{"compound": "Y₃ScO₆", "space_group": "R3, rhombohedral", "system": "+0.8% [0001] uniaxial strain", "method": "revM11", "calculated energy gap [eV]": 11.64}
{"compound": "alpha-mercurous molybdate", "method": "GGA-PBEsol", "calculated energy gap [eV]": 1.58}
{"compound": "HgZn₅S₅Se", "space_group": "P3m1, trigonal", "method": "RS-DDH", "calculated energy gap [eV]": 2.12}
{"compound": "Ba₂SnO₂S₂", "space_group": "P2₁/m, monoclinic", "method": "GW (G₀W₀@r2SCAN)", "calculated energy gap [eV]": 4.10}
{"compound": "Hf₂Ti₂Si₃", "space_group": "C2/m, monoclinic", "method": "SOGGA", "calculated energy gap [eV]": 0.00}
{"compound": "Zr₂CuAs₂", "space_group": "P6₃/mmc, hexagonal", "method": "HSE", "calculated energy gap [eV]": 0.00}
{"compound": "Na3LiSe4", "space_group": "Amm2", "method": "vdW-DF3-opt2", "calculated energy gap [eV]": 1.14}
{"compound": "LaNiRuGe2", "space_group": "P4/nmm", "method": "vdW-DF", "calculated energy gap [eV]": 0.00}
{"compound": "B19 TiPd", "system": "+1% [001] uniaxial strain", "method": "WC", "calculated energy gap [eV]": 0.00}
{"compound": "cubic perovskite AgNiF₃", "method": "mBJ", "calculated energy gap [eV]": 4.41}
{"compound": "lithium hexafluoroplumbate", "space_group": "R3, rhombohedral", "method": "HSEsol", "calculated energy gap [eV]": 5.68}
{"compound": "ordered Mg₀.₂₅Hg₀.₅Zn₀.₂₅Te", "space_group": "Pmm2, orthorhombic", "system": "-2% [001] uniaxial strain", "method": "TASK", "calculated energy gap [eV]": 1.35}
{"compound": "Mg2SnSiAs4", "space_group": "I-4", "system": "+2% biaxial strain in the (100) plane, other dimensions held", "method": "DD-RSH-CAM", "calculated energy gap [eV]": 1.51}
{"compound": "AgLiZnGeTe₄", "space_group": "I4̄, tetragonal", "method": "BEEF-vdW", "calculated energy gap [eV]": 0.21}
{"compound": "Ba₂ZnAl", "space_group": "Imm2, orthorhombic", "system": "(100)-plane biaxial strain: -2.25%, cell clamped out of plane", "method": "optB88-vdW", "calculated energy gap [eV]": 0.00}
{"compound": "β-oxygen (O)", "system": "-2% biaxial strain parallel to (0001)", "method": "LDA", "calculated energy gap [eV]": 1.05}
{"compound": "C40 CrSi2", "space_group": "P6222", "system": "-0.75% biaxial strain in the (0001) plane", "method": "MVS", "calculated energy gap [eV]": 0.30, "expt.": "unstrained CrSi2 (hexagonal C40, P6222): band gap = 0.4 eV (quoted from earlier experiments)"}
{"compound": "W₇O₆F₃₀", "space_group": "R3̄, rhombohedral", "system": "in the Te₇O₆F₃₀ lattice", "method": "HSE", "calculated energy gap [eV]": 4.62}
{"compound": "Sc₅CoGa₄", "space_group": "P4/mmm, tetragonal", "system": "-2% biaxial strain parallel to (001)", "method": "PBEsol+SOC", "calculated energy gap [eV]": 0.00}
{"compound": "AgCu₃", "space_group": "C2/m, monoclinic", "system": "+2.4% biaxial strain parallel to (001)", "method": "HSE", "calculated energy gap [eV]": 0.00}
{"compound": "C₂H₄N₂S₂", "space_group": "P2₁/c, monoclinic", "method": "r2SCAN+D4", "calculated energy gap [eV]": 2.39}
{"compound": "NiPtBi₃", "space_group": "P2₁/m, monoclinic", "system": "under 6 GPa", "method": "v2-sregTM", "calculated energy gap [eV]": 0.00}
{"compound": "HfTaNb", "space_group": "P3m1, trigonal", "method": "sX-LDA", "calculated energy gap [eV]": 0.00}
{"compound": "CsSe₃", "space_group": "P1̄, triclinic", "method": "PBE0", "calculated energy gap [eV]": 2.47}